Simulation summary

Task: estimate the SCAN result for tetragonal Cu$_{2}$Cs$_{3}$I (P4/mmm, tetragonal) (lattice fixed to that of Cs$_{3}$Au$_{2}$I).
Answer: theoretical minimum direct energy gap 1.579 eV

Q: What does DFT-r2SCAN give for orthorhombic AlFe$_{2}$B$_{2}$ (Cmmm, orthorhombic) (+1.2% axial strain in the [100] direction)?
A: The magnetic moment is 0.60 μ_B/atom.
Measurements on unstrained AlFe2B2 (Cmmm) find a saturation moment per atom of 0.48 μB (2 K, saturation magnetisation).

Task: estimate the DFT-r2SCAN result for monoclinic C$_{3}$Si$_{7}$ (Cm, monoclinic) (biaxially strained by +0.8% in the (001) plane).
Answer: theoretical energy gap 0.00 eV

Q: What does DFT-PBEsol give for GaAl3BP5 (R3m)?
A: The electron band mass is 0.22 m0.

Q: What does HSE06+D3 give for triclinic CF$_{5}$NS$_{2}$ (P-1, triclinic) (biaxially strained by +1% in the (100) plane) (remark: doubtful)?
A: The electron band mass is 4.21 m0.

Task: estimate the r2SCAN+D3(BJ)-ATM result for trigonal Ca$_{6}$SO$_{2}$Br$_{6}$ (P-31m, trigonal).
Answer: min. optical phonon freq. at Γ (imag. as negative) 55.82 cm^-1, average electronic part of the relative permittivity 3.452, mean long-wavelength refractive index 1.858 and birefringence Δn (n$_{e}$ − n$_{o}$) -0.067

Q: What does PET-MAD-S 1.6 (machine-learned potential) give for orthorhombic Cu$_{2}$W$_{3}$Ta (Cmmm, orthorhombic) (+1.5% axial strain in the [010] direction)?
A: The energy relative to the unstrained structure is 2.523 meV per atom and the uniaxial stress σ (positive in tension) is 3.694 GPa.

Task: estimate the PBE0@PBE result for hexagonal TlBa$_{2}$PCl$_{2}$ (P-6m2, hexagonal) (-1.5% axial strain in the [1-100] direction).
Answer: theoretical energy gap 2.00 eV

Q: What does DFT-r2SCAN give for monoclinic Be$_{3}$Pb$_{3}$S$_{2}$Se$_{4}$ (Cm, monoclinic) (-0.75% axial strain in the [010] direction)?
A: The hole effective mass (harmonic mean over directions) is 0.608 m0, the median optical transition energy E$_{med}$ is 4.832 eV, the energy relative to the unstrained structure is 0.326 meV per atom and the uniaxial stress σ (positive in tension) is -0.525 GPa.

Task: estimate the rigid-ion Morse (force field) result for SrMg2Ti2O7 (Cm) (Cm order with 50% unlike pairs) (remark: doubtful).
Answer: relative energy E$_{rel}$ (reference: Imm2 ordering) 151.6 meV per atom

Task: estimate the MACE-MPA-0 (machine-learned potential) result for monoclinic GaIn$_{5}$N$_{3}$As$_{3}$ (Cm, monoclinic).
Answer: θ$_{D}$ from elastic constants 240.4 K

Q: What does HSE06+D3(BJ) give for orthorhombic GaInS$_{2}$Se (Cmc2$_{1}$, orthorhombic)?
A: The theoretical energy gap is 2.40 eV.